With MVS, we obtain for a (100)-oriented Ta4In surface [C2/m] (13.5 Å slab) a DOS within ~0.2 eV of EF of 1.111 states/eV per atom.
With PBEsol+DMFT, we obtain for NbS2 [Cmcm] a calculated electronic band gap of 0.00 eV. Experiment gives NbS2 (P63/mmc) a band gap of 0 eV (a metal, no gap).
With DFT (PBEsol), we obtain for a (100)-oriented Hf2Rh2In surface [P4/mbm] (7.5 Å slab) a calculated electronic band gap of 0.00 eV.
With hybrid DFT (HSE06), we obtain for a hafnium-for-scandium substitution in ScCu5Sn2 [P4/mmm] (1 of 4 replaced) a DOS within ~0.4 eV of EF of 0.246 states/eV per atom.
With r2SCAN+SOC, we obtain for In4Ga4PSb7 [Pm] a calculated energy gap between occupied and unoccupied states of 0.025 eV.
With DFT (r2SCAN), we obtain for a scandium-for-gallium substitution in spinel ZnGa2O4 [Fd-3m] (1 of 8 replaced) a calculated largest eigenvalue gap in the neighborhood of the Fermi level of 3.253 eV and a calculated energy gap between occupied and unoccupied states of 3.253 eV.
Calculations on a neutral Cl interstitial in Rb2PdF2Cl2 [Cmmm] (28-atom cell) with DFT (r2SCAN) yield a largest displacement of a host atom of 0.455 angstrom.
With PET-OMat-S (machine-learned potential), we obtain for Mg4Zr4Pd3AuIn4 [P-43m] a B0 of 91 GPa.
Calculations on an iridium-for-rhodium substitution in RhSn2 [I4/mcm] (1 of 8 replaced) with rev-vdW-DF2 (remark: doubtful: it includes the strain energy of another functional's geometry) yield a substitution energy E_sub of 0.50 eV.
Calculations on a (010)-oriented PtPd5GeSi2 surface [Amm2] (22.3 Å slab) with DFT (PBEsol) yield a work function φ of 4.78 eV.
Calculations on a (110)-oriented Ti4MoNi surface [P4/mmm] (6.6 Å slab) with WC (remark: doubtful: it includes the strain energy of another functional's geometry) yield a surface energy of 2.18 J m⁻².
Calculations on a neutral tantalum-site vacancy in Ta2WGe3Si3 [C2] (27-atom host supercell) with DFT (r2SCAN) yield an average outward breathing displacement of the defect's nearest neighbours of -0.069 angstrom and a largest displacement of a host atom of 0.170 angstrom.
With DFT (r2SCAN), we obtain for a neutral yttrium-on-platinum antisite defect in CaYPt2 [P4/mmm] (32-atom host supercell) a DOS within ~0.4 eV of EF of 0.472 states/eV per atom.
With HISS, we obtain for the neutral nitrogen interstitial in Ba2MgAu4Si3 [P-4m2] (40-atom host supercell) a DOS within ~0.4 eV of EF of 0.287 states/eV per atom.
With MS1, we obtain for a germanium-for-sulfur substitution in InS [Pnnm] (1 of 16 replaced) (remark: doubtful: it includes the strain energy of another functional's geometry) a substitution energy E_sub of 2.40 eV.
Calculations on Si substituting for Al (site 2 of 3) in InAlN2 [Cm] (1 in 8) with PET-OMat-S (machine-learned potential) yield a substitution energy E_sub of 1.13 eV.
Calculations on a (110)-oriented CaBiO2I surface [Cmcm] (5.2 Å slab) with DFT (r2SCAN) yield a surface energy of 0.61 J m⁻².
With rVV10, we obtain for a neutral tellurium-site vacancy in In2TeSe [R-3m] (28-atom supercell, referenced to the pure elements) (remark: doubtful: it includes the strain energy of another functional's geometry) a formation energy E_f of 0.73 eV.
Calculations on a (11-20)-oriented SrMgIrO6 surface [P312] (10.4 Å slab) with hybrid DFT (HSE06) yield a calculated electronic band gap of 1.09 eV.
Calculations on a neutral bromine-site vacancy in CsBeBr3 [R3m] (35-atom host supercell) with DFT (PBEsol) yield a total magnetization of the cell of 1 μB and a largest on-site spin moment of 0.163 μB.
Calculations on a copper-for-rhodium substitution (site 2 of 2) in NbRh [P2/m] (1 of 12 replaced) with HSE12s (remark: doubtful: the cell isn't fully relaxed) yield a DOS within ~0.4 eV of EF of 0.441 states/eV per atom.
Calculations on the (11-20) surface of HgZn4Te5 [R3m] (6.5 Å film) with DFT (PBEsol) yield a surface energy of 0.30 J m⁻².
With HSE06+D3, we obtain for a two-dimensional crystal of In2SeS [P63mc] (N = 2 layers) an average electron effective mass of 0.21 m₀.
Calculations on ZnIn2GeN4 [I-42m] with DFT (PBEsol) yield a volume per atom of 13.3 Å³/atom.